First-principles data

Q: What does MACE-MPA-0 (machine-learned potential) give for tetragonal MgSn4S5 (#87)?
A: The lowest optical phonon at the zone centre (negative if imaginary) is -70.57 cm⁻¹.

Q: What does r²SCAN+D3(BJ) give for NbZrSe2Te2 (C2/m)?
A: The lowest optical phonon at the zone centre (negative if imaginary) is 78.46 cm⁻¹.

Task: estimate the r²SCAN result for Cu2ZnBr2I2 (P1).
Answer: lowest optical phonon at the zone centre (negative if imaginary) 49.80 cm⁻¹, mean electronic relative permittivity 4.633 and long-wavelength refractive index (mean over directions) 2.152

Q: What does PBEsol give for HfWMn4 (P-3m1)?
A: The lowest optical phonon at the zone centre (negative if imaginary) is 76.58 cm⁻¹.

Task: estimate the MACE-MPA-0 (machine-learned potential) result for tetragonal HfFe2In (#123).
Answer: lowest optical phonon at the zone centre (negative if imaginary) 98.25 cm⁻¹

Q: What does PET-OMat-S (machine-learned potential) give for HgZn3SSe3 (Cm)?
A: The lowest optical phonon at the zone centre (negative if imaginary) is 28.87 cm⁻¹.

Task: estimate the LDA result for rhombohedral KInI3 (#148).
Answer: lowest optical phonon at the zone centre (negative if imaginary) 30.18 cm⁻¹

Task: estimate the PET-OMat-S (machine-learned potential) result for trigonal CoPdSn2 (#164).
Answer: lowest optical phonon at the zone centre (negative if imaginary) 135.3 cm⁻¹

Q: What does BEEF-vdW give for orthorhombic CS2 (#64)?
A: The lowest optical phonon at the zone centre (negative if imaginary) is 32.00 cm⁻¹.

Task: estimate the SevenNet-l3i5 (machine-learned potential) result for trigonal Ca3Mg2Cu2As4 (#164).
Answer: lowest optical phonon at the zone centre (negative if imaginary) 55.43 cm⁻¹

Task: estimate the MACE-MPA-0 (machine-learned potential) result for tetragonal LiAgAl2Se4 (#82).
Answer: lowest optical phonon at the zone centre (negative if imaginary) 42.85 cm⁻¹

Q: What does PBEsol give for AlGaN2 (P3m1) (+2.4% uniaxial strain along [0001])?
A: The lowest optical phonon at the zone centre (negative if imaginary) is 179.5 cm⁻¹, the mean electronic relative permittivity is 5.202, the long-wavelength refractive index (mean over directions) is 2.281 and the birefringence (extraordinary less ordinary index) is 0.062.
As measured, Al0.5Ga0.5N (alloy, P63mc) has an electronic permittivity of 4.4 (film, in the basal plane, infrared ellipsometry).

Task: estimate the MACE-MPA-0+D3(BJ) (machine-learned potential) result for orthorhombic CdV2O6 (#38).
Answer: lowest optical phonon at the zone centre (negative if imaginary) 44.43 cm⁻¹

Task: estimate the PET-OMat-S (machine-learned potential) result for trigonal Ba6NiAu (#163).
Answer: lowest optical phonon at the zone centre (negative if imaginary) 25.06 cm⁻¹

Q: What does SevenNet-l3i5 (machine-learned potential) give for tetragonal BaSr4La4 (#139)?
A: The lowest optical phonon at the zone centre (negative if imaginary) is 45.95 cm⁻¹.

Task: estimate the r²SCAN+D3(BJ) result for monoclinic C6N6O3 (#14).
Answer: lowest optical phonon at the zone centre (negative if imaginary) 17.54 cm⁻¹

Q: What does Stillinger-Weber (force field) give for trigonal HgCd3S3Te (#156)?
A: The lowest optical phonon at the zone centre (negative if imaginary) is 45.77 cm⁻¹.

Q: What does SevenNet-l3i5 (machine-learned potential) give for tetragonal Cu12In3Sn (#123)?
A: The lowest optical phonon at the zone centre (negative if imaginary) is 39.23 cm⁻¹.

Task: estimate the SevenNet-l3i5 (machine-learned potential) result for tetragonal FeCo3 (#139).
Answer: lowest optical phonon at the zone centre (negative if imaginary) 147.5 cm⁻¹

Q: What does HSE06 give for α-NbO2 (-0.5% (001) biaxial strain)?
A: The lowest optical phonon at the zone centre (negative if imaginary) is 74.43 cm⁻¹.

Q: What does PBEsol give for tetragonal InBi (#129)?
A: The lowest optical phonon at the zone centre (negative if imaginary) is 43.94 cm⁻¹.

Q: What does GFN1-xTB (tight binding) give for tetragonal Al4GaP5 (#82)?
A: The lowest optical phonon at the zone centre (negative if imaginary) is 117.0 cm⁻¹.

Q: What does r²SCAN+D3(BJ) give for tetragonal CSe2 (#136)?
A: The lowest optical phonon at the zone centre (negative if imaginary) is 31.16 cm⁻¹.

Task: estimate the r²SCAN+D3(BJ) result for rhombohedral Sc2S2Se (#166).
Answer: lowest optical phonon at the zone centre (negative if imaginary) 85.88 cm⁻¹